Simulation summary

Q: What does r²SCAN give for Lu1 O2 Sc1 (R-3m, No. 166)?
A: The V/N is 15.9 Å3/atom.

Task: estimate the PBEsol+SOC result for Ag2 Fe1 Pd3 (P4/mmm, No. 123).
Answer: computed band gap Eg 0.00 eV

Q: What does r²SCAN give for SrCaSn2S4 (P2/m)?
A: The crystal density is 4.032 g/cm³, the mean distance to the closest neighbouring atom is 2.915 Å, the lattice parameter a is 7.184 Å, the lattice constant b is 4.146 Å, the unit cell dimension c is 7.228 Å and the angle β between the conventional lattice vectors a and c is 109.3 deg.

Task: estimate the rVV10 result for As2STeSe (P2/m) (remark: doubtful: the gap is so narrow that the bands may be inverted).
Answer: hole effective mass (harmonic mean over directions) 0.169 m₀

Q: What does MACE-MPA-0 (machine-learned potential) give for KNa2BiBr6 (R3) (+0.8% biaxial strain in the (0001) plane)?
A: The strain energy Es is 0.318 meV per atom and the average of the two in-plane principal stresses (tension taken as positive) is 0.180 GPa.

Q: What does r2SCAN+D3(BJ) give for tetradymite-type Bi2Se2Te?
A: The lowest Γ-point phonon frequency excluding acoustic modes (imaginary reported as negative) is 42.26 cm⁻¹, the lattice thermal conductivity at 300 K, averaged over x, y and z is 1.671 W/(m·K), the κL (⊥ c, 300 K) is 2.106 W/(m·K), the lattice thermal conductivity κL along c at 300 K is 0.801 W/(m·K) and the lattice thermal conductivity (κxx + κyy + κzz)/3 at 300 K with one isotope per element is 1.678 W/(m·K).
In the lab, Bi2Se2Te (R-3m) shows a thermal conductivity of 1.45 W/(m K) (total, n-type) and a thermal conductivity of 1.45 W/(m K) (n-type).

Task: estimate the MACE-MPA-0 (machine-learned potential) result for Ag1 C1 N1 S1 (R3m, No. 160) (+1.5% [1-100] uniaxial strain, lateral dimensions fixed).
Answer: strain energy Es 0.366 meV per atom and uniaxial stress (+ tensile, − compressive) 0.326 GPa

Task: estimate the r²SCAN result for Au3 In2 Sb5 (R3m, No. 160) (lattice fixed to that of In2Ga3Sb5).
Answer: DOS near EF (about ±0.2 eV) 0.573 states/eV per atom

Q: What does LDA give for Sb2 Se3 (P21/m, No. 11)?
A: The E_f is -0.18 eV atom⁻¹.
Experiment gives Sb2 Se3 (Pnma) a formation enthalpy of -128 kJ/mol (at 298.15 K, by direct synthesis calorimetry).

Task: estimate the r2SCAN+rVV10 result for Ge1 Ti1 V1 (P-62m, No. 189) (remark: doubtful: it includes the strain energy of another functional's geometry).
Answer: E_f -0.42 eV atom⁻¹

Task: estimate the HSE06 result for Al3 As1 Sb2 (I-4m2, No. 119) (uniaxial strain ∥ [001]: +1.5%).
Answer: computed Eg^dir 1.591 eV

Task: estimate the HSEsol result for As4 Ca3 P2 Sr3 (P-62m, No. 189).
Answer: computed band gap Eg 0.32 eV

Task: estimate the r²SCAN result for GeTiO4 (Cmmm) (remark: without LO-TO splitting).
Answer: ω_max(Γ) 826 cm⁻¹

Q: What does PBEsol give for Ca1 Ge1 Zn3 (I4mm, No. 107) (remark: without LO-TO splitting)?
A: The ω_max(Γ) is 237 cm⁻¹.

Task: estimate the HISS result for Ag6 Ba1 Mg4 Sr1 (P6/mmm, No. 191) ((10-10) in-plane biaxial strain of +4.5%, no out-of-plane cell relaxation).
Answer: DOS near EF (about ±0.4 eV) 0.398 states/eV per atom

Task: estimate the rMS-RPBEl result for Mo1 Pt2 Zn1 (P4/mmm, No. 123).
Answer: E_f -0.47 eV atom⁻¹